| Compound | Space group | Case | Theory | Remark | Result | experiment |
|---|---|---|---|---|---|---|
| CdIn2SiN4 | I-42m | at 10 GPa | PET-MAD-S 1.6 (machine-learned potential) | without LO-TO splitting | top zone-centre optical mode 834 cm⁻¹ | - |
| Mg$_{2}$AgInSe$_{4}$ | I-42m | - | DFT (PBEsol) | - | formation energy per atom -0.8 eV/atom | - |
| CdMgSSe | P3m1 | - | DFT (PBEsol) | doubtful | total (electronic + ionic) dielectric constant 8 | - |
| Sr2CdO3 | I4/mmm | at 4 GPa | DFT (PBEsol) | - | unit cell dimension a 3.511 Å; lattice parameter c 14.56 Å; volumetric mass density 6.210 g cm⁻³; average nearest-neighbor distance 2.346 Å; shortest center-to-vertex distance in the Cd coordination polyhedron 2.342 Å; longest Cd–neighbour distance in the first coordination sphere 2.482 Å | - |
| Sr$_{4}$PbTe$_{3}$Se$_{2}$ | Cm | - | r2SCAN meta-GGA | - | mean bond length at the Se site for 6-fold coordination 3.203 Å; mean bond length at the Te site for 6-fold coordination 3.297 Å | - |
| LuWN$_{3}$ | Ama2 | - | DFT (PBEsol) | without LO-TO splitting | top zone-centre optical mode 930 cm⁻¹ | - |
| Mg$_{2}$Zn$_{2}$CdS$_{2}$Te$_{3}$ | Cm | - | r2SCAN meta-GGA | - | mean atomic volume 28 Å3/atom | - |
| Cs$_{2}$Rb$_{2}$CdP$_{2}$ | R-3m | - | PET-MAD-S 1.6 (machine-learned potential) | - | formation energy per atom -0.5 eV/atom | - |
| Cu3SbS4 | P-43m | +2.4% uniaxial strain along [111] | r2SCAN meta-GGA | - | mean atomic volume 20 Å3/atom | unstrained Cu3SbS4 (I-42m): volume = 19.55 Å³/atom (diffraction) |
| Sr3SiO | Imma | - | OFR2 | - | mean atomic volume 25 Å3/atom | Sr3SiO (Pnma): volume = 25.54 Å³/atom (diffraction) |
| ZrMoTiTe$_{6}$ | R3 | - | rVV10 | - | DOS within ~0.4 eV of E$_{F}$ 0.572 states/eV per atom; spin polarisation of the electronic states near the Fermi level 1.09 %; Hill-averaged shear modulus G$_{H}$ 18.03 GPa; Hill-averaged Young's modulus 45.38 GPa; max. Γ phonon freq. (computed cell) 233.6 cm⁻¹; largest on-site spin moment 1.284 Bohr magnetons | - |
| V$_{2}$Al$_{3}$ | C2/m | [001] axis strained uniaxially by -1% | HSE06 hybrid DFT | - | lowest optical phonon frequency at Γ (imaginary shown as negative) 195.9 cm⁻¹ | - |